{"compound": "FePdPt₄", "space_group": "P4/mmm, #123", "system": "(110) face, 7.7 Å thin film", "method": "HSE06", "magnetic moment [μ_B/atom]": 0.81}
{"compound": "Fe7Ni3", "space_group": "C2/m", "system": "(100) surface, 6.3 Å film", "method": "r2SCAN", "magnetic moment [μ_B/atom]": 2.23}
{"compound": "FeSn₃Sr", "space_group": "Fmm2, #42", "method": "BEEF-vdW", "magnetic moment [μ_B/atom]": 0.31}
{"compound": "CoIr", "space_group": "P3̄m1, #164", "system": "(101̄0) face, 6.9 Å thin film", "method": "PBEsol", "magnetic moment [μ_B/atom]": 0.89}
{"compound": "Ti3Co2Cu", "system": "(110) film, about 8 Å thick, with Ir for the outermost Co", "method": "r2SCAN", "magnetic moment [μ_B/atom]": 0.17}
{"compound": "BaDy₂NiO₅", "space_group": "Immm, #71", "method": "SOGGA", "magnetic moment [μ_B/atom]": 1.23}
{"compound": "Co₃Si", "space_group": "I4/mmm, #139", "method": "PBEsol", "magnetic moment [μ_B/atom]": 0.65}
{"compound": "Ir₅Nb₂V", "space_group": "Amm2, #38", "method": "LDA", "magnetic moment [μ_B/atom]": 0.00}
{"compound": "Tm", "space_group": "Fm3̄m, #225", "system": "(001) face, 7.5 Å thin film", "method": "PBEsol", "magnetic moment [μ_B/atom]": 1.00}
{"compound": "Bi₂Fe", "space_group": "I4/mcm, #140", "system": "(101) face, 8.7 Å thin film", "method": "HSE06", "magnetic moment [μ_B/atom]": 0.98}
{"compound": "As₂Co₂Zr", "space_group": "P4/nmm, #129", "system": "(100) face, 4.0 Å thin film", "method": "PBEsol", "magnetic moment [μ_B/atom]": 0.00}
{"compound": "Sc3CoIn2", "space_group": "P4/mmm", "system": "(110) surface, 9.0 Å film", "method": "PBEsol", "magnetic moment [μ_B/atom]": 0.00}
{"compound": "CaGe₂IrMn", "space_group": "I4̄m2, #119", "system": "(100) face, 6.0 Å thin film", "method": "r2SCAN", "magnetic moment [μ_B/atom]": 0.75}
{"compound": "MnPtRh₃", "space_group": "P2₁/m, #11", "system": "(010) face, 7.6 Å thin film", "method": "PBEsol", "remark": "not the ground state", "magnetic moment [μ_B/atom]": 0.64}
{"compound": "CoNi₂", "system": "(001) slab, around 10 angstroms thick, outermost nickel swapped out for silicon", "method": "HSE06", "magnetic moment [μ_B/atom]": 0.94}
{"compound": "AlB₂Fe₂", "space_group": "P4/mbm, #127", "method": "HISS", "magnetic moment [μ_B/atom]": 0.67, "lab value": "FeAl0.5B (alloy, Cmmm): saturation moment per atom 0.476 μB (2 K, SQUID saturation magnetization)"}
{"compound": "AlCoIrMn", "space_group": "F4̄3m, #216", "system": "(110) face, 8.3 Å thin film", "method": "PBEsol", "magnetic moment [μ_B/atom]": 1.01}
{"compound": "TiCu2", "system": "(10-10) film, about 7 Å thick, with Co for the outermost Cu", "method": "MS1", "magnetic moment [μ_B/atom]": 0.46}
{"compound": "FeBi2F8", "space_group": "C2/m", "system": "(010) surface, 3.7 Å film", "method": "r2SCAN", "magnetic moment [μ_B/atom]": 0.36}
{"compound": "Fe₄RuTi₅", "space_group": "P4/mmm, #123", "system": "(110) face, 6.3 Å thin film", "method": "r2SCAN", "remark": "doubtful", "magnetic moment [μ_B/atom]": 0.35}
{"compound": "Ag₂Co₂Cu₃", "space_group": "C2/m, #12", "method": "r2SCAN", "magnetic moment [μ_B/atom]": 0.53}
{"compound": "Br₅Cs₂Ni", "space_group": "I4mm, #107", "system": "(100) face, 15.0 Å thin film", "method": "r2SCAN", "magnetic moment [μ_B/atom]": 0.12}
{"compound": "Cu4Pd2Co8NiPt", "space_group": "I4/mmm", "method": "HSE06", "magnetic moment [μ_B/atom]": 1.12}
{"compound": "Y2CrMnO6", "space_group": "P21/c", "system": "(010) surface, 11.3 Å film", "method": "r2SCAN+rVV10", "remark": "not the ground state", "magnetic moment [μ_B/atom]": 0.70}
{"compound": "Co₄Ir₂Pt", "space_group": "Imm2, #44", "method": "OFR2", "magnetic moment [μ_B/atom]": 0.77}
{"compound": "CuMoO4-III", "space_group": "P-1", "system": "(100) surface, 13.9 Å film", "method": "rVV10", "remark": "not the ground state", "magnetic moment [μ_B/atom]": 0.15}
{"compound": "PuRu₂Si₂", "space_group": "I4/mmm, #139", "system": "(100) face, 6.1 Å thin film", "method": "LDA", "magnetic moment [μ_B/atom]": 1.03}
{"compound": "NiPd₃Zn₂", "space_group": "Cmmm, #65", "method": "PBEsol", "magnetic moment [μ_B/atom]": 0.05}
{"compound": "Ru₂Ti₃W", "system": "(110) slab, around 9 angstroms thick, outermost ruthenium swapped out for cobalt", "method": "vdW-DF-cx", "remark": "doubtful", "magnetic moment [μ_B/atom]": 0.00}
{"compound": "Ba₂LaRuS₆", "space_group": "Fm3̄m, #225", "method": "r2SCAN+D3(BJ)-ATM", "remark": "not the ground state", "magnetic moment [μ_B/atom]": 0.30}
{"compound": "OSeU", "space_group": "P4/nmm, #129", "system": "(100) face, 7.6 Å thin film", "method": "PBEsol+SOC", "magnetic moment [μ_B/atom]": 0.55}
{"compound": "AgCo₄Nb", "space_group": "F4̄3m, #216", "method": "rMGGAC", "magnetic moment [μ_B/atom]": 0.96}